DFT results

formula  space group  theory  remark  result  experiment
tetragonal Fe3Zn4  I4/mmm  r²SCAN  -  largest local moment 2.84 μB; magnetic polarization J 1.03 T; absolute DOS spin polarization at E_F 50 %; magnetic energy difference ΔE = E_other − E_FM (lowest-energy other order) 11 meV per magnetic atom  -
orthorhombic Mg3NiRh2  Cmmm  r²SCAN  the magnetic order is undecided  largest local moment 0.26 μB; magnetic polarization J 0.00 T; absolute DOS spin polarization at E_F 0.00 %; magnetic energy difference ΔE = E_other − E_FM (lowest-energy other order) -4 meV per magnetic atom  -
LuVO3 perovskite  -  r²SCAN  -  largest local moment 1.50 μB; magnetic polarization J 0.43 T; magnetic energy difference ΔE = E_other − E_FM (lowest-energy other order) 7 meV per magnetic atom  ordered moment = 1.18 μB (distorted perovskite, for V, 4.2 K, neutron diffraction)
yavapaiite-type BaMo(PO4)2  -  HSE  -  largest local moment 1.06 μB; magnetic polarization J 0.00 T; magnetic energy difference ΔE = E_other − E_FM (lowest-energy other order) -7 meV per magnetic atom  ordered moment = 1.42 μB (monoclinic yavapaiite-type, for Mo, 1.5 K, neutron powder diffraction)
cubic Ca3Pt2Ga  Fd-3m  r²SCAN  -  largest local moment 0.05 μB; magnetic polarization J 0.05 T; absolute DOS spin polarization at E_F 4 %  -
orthorhombic Ho8Cr7O28(SO4)  I222  r2SCAN+U  4f moments left out  largest local moment 1.44 μB; magnetic polarization J 0.15 T; magnetic energy difference ΔE = E_other − E_FM (lowest-energy other order) 4 meV per magnetic atom  -
orthorhombic GdLu3O6  Ibca  r²SCAN  the magnetic order is undecided  largest local moment 6.84 μB; magnetic polarization J 0.57 T; magnetic energy difference ΔE = E_other − E_FM (lowest-energy other order) 0.0 meV per magnetic atom  -
Y7ZrSi8O28  P1  r²SCAN  the magnetic order is undecided  largest local moment 0.41 μB; magnetic polarization J 0.02 T; magnetic energy difference ΔE = E_other − E_FM (lowest-energy other order) 0.0 meV per magnetic atom  -
alpha-copper(II) hypophosphite  -  r2SCAN+rVV10  the magnetic order is undecided  largest local moment 0.72 μB; magnetic polarization J 0.10 T; magnetic energy difference ΔE = E_other − E_FM (lowest-energy other order) 0.0 meV per magnetic atom  -
beta-manganese pyrovanadate  -  r2SCAN+U  -  largest local moment 4.14 μB; magnetic polarization J 0.83 T; magnetic energy difference ΔE = E_other − E_FM (lowest-energy other order) 1 meV per magnetic atom  Mn2V2O7 (alpha, triclinic, P-1): ordered moment = 5.19 μB (single crystal, for Mn, 4 K, single-crystal neutron diffraction refinement)
tetragonal La6Co13Bi  I4/mcm  r²SCAN  -  largest local moment 1.89 μB; magnetic polarization J 0.62 T; absolute DOS spin polarization at E_F 38 %; magnetic energy difference ΔE = E_other − E_FM (lowest-energy other order) 12 meV per magnetic atom  -
La2MgRhO6  P21/c  r²SCAN  the magnetic order is undecided  largest local moment 0.51 μB; magnetic polarization J 0.09 T; magnetic energy difference ΔE = E_other − E_FM (lowest-energy other order) 3 meV per magnetic atom  -